DFT-r2SCAN run on CrFeGe (space group I4/mmm, #139) finished: largest atomic moment = 3.21 μB, magnetisation = 0.00 T, size of the spin polarisation at Fermi level = 0.00 %, lead of parallel spins over the best other order = -68 meV per magnetic atom
r2SCAN+rVV10 run on In2SiS5 (space group C2/m, #12) finished: magnetic moment = 0.00 μB/atom
DFT-r2SCAN run on Nb3Mn20C6 (space group Fm-3m, #225) finished: shear modulus = 92 GPa, Young's modulus = 226 GPa
r2SCAN+U run on Cu2MnSnO4 (space group C2/m, #12) finished: volume = 13.1 Å³/atom
r2SCAN+D4 run on TiAg2 (space group P-3m1, #164) finished: volume = 17.0 Å³/atom
r2SCAN+rVV10 run on LiMnAs (space group F-43m, #216) finished: volume = 17.8 Å³/atom [experiment: LiMnAs (P4/nmm): volume = 18.72 Å³/atom (diffraction)]
rev-vdW-DF2 run on Hf3Te7 (space group R-3, #148), spin-unpolarized finished: volume = 31.5 Å³/atom
r2SCAN+rVV10 run on Co2NbTe6 (space group P63/mcm, #193) finished: formation energy = -0.15 eV/atom
DFT-r2SCAN run on SrTcO3 (space group I4/mcm) finished: largest atomic moment = 1.49 μB, magnetisation = 0.00 T, lead of parallel spins over the best other order = -369 meV per magnetic atom [experiment: SrTcO3 (Pnma): ordered moment = 2.13 μB (for Tc, at a low temperature)]
DFT-r2SCAN run on InPaO4 (space group C2/c, #15) finished: formation energy = -2.98 eV/atom
DFT-r2SCAN run on CaCoCrVSe6 (space group Cm, #8) (remark: the magnetic order is undecided) finished: magnetic moment = 0.43 μB/atom
r2SCAN+U run on Cu3VO6 (space group Cmc21, #36) finished: volume = 12.5 Å³/atom